{"formula": "GaV4Si", "sg": "P4/mmm, #123", "xc": "DFT (r2SCAN)", "cell volume per atom [A^3/atom]": 13.3}
{"formula": "ZrAgSn", "sg": "P63mc", "xc": "DFT (r2SCAN)", "cell volume per atom [A^3/atom]": 20.7}
{"formula": "Sn2LaKO6", "sg": "Imm2, #44", "xc": "BEEF-vdW", "cell volume per atom [A^3/atom]": 14.0}
{"formula": "SnTe2", "sg": "P-3m1", "xc": "DFT (LDA)", "cell volume per atom [A^3/atom]": 29.3}
{"formula": "ZrHfMg2N4", "sg": "P2/m, #10", "case": "+2.4% equibiaxial strain in (010)", "xc": "DFT-PBEsol", "cell volume per atom [A^3/atom]": 11.7}
{"formula": "VSnTa2S8", "sg": "Pmm2, #25", "xc": "HSE06+D3(BJ)", "cell volume per atom [A^3/atom]": 19.0}
{"formula": "K2PbHfTe4", "sg": "P2/m", "case": "at 2 GPa", "xc": "PET-OMAD-S (machine-learned potential)", "cell volume per atom [A^3/atom]": 31.9}
{"formula": "niobium(V) oxide", "sg": "C2/m, #12", "experimental value": "volume 14.64 Å³/atom (diffraction)", "xc": "r2SCAN+D3(BJ)", "cell volume per atom [A^3/atom]": 16.7}
{"formula": "CuSrTeF", "sg": "P4/nmm, #129", "case": "uniaxial strain ε = +2.4% along [100]", "xc": "CHGNet 0.3.0 (machine-learned potential)", "cell volume per atom [A^3/atom]": 21.7}
{"formula": "lithia", "sg": "P42/mnm, #136", "case": "initial symmetry Pnnm", "experimental value": "Li2O (Fm-3m): volume 8.18 Å³/atom (diffraction)", "xc": "rigid-ion Morse (force field)", "cell volume per atom [A^3/atom]": 10.0}
{"formula": "MgCrH6", "sg": "R-3", "xc": "DFT-PBEsol", "cell volume per atom [A^3/atom]": 6.2}
{"formula": "AlZn2PdY4", "sg": "R-3m, #166", "xc": "DFT (r2SCAN)", "cell volume per atom [A^3/atom]": 22.5}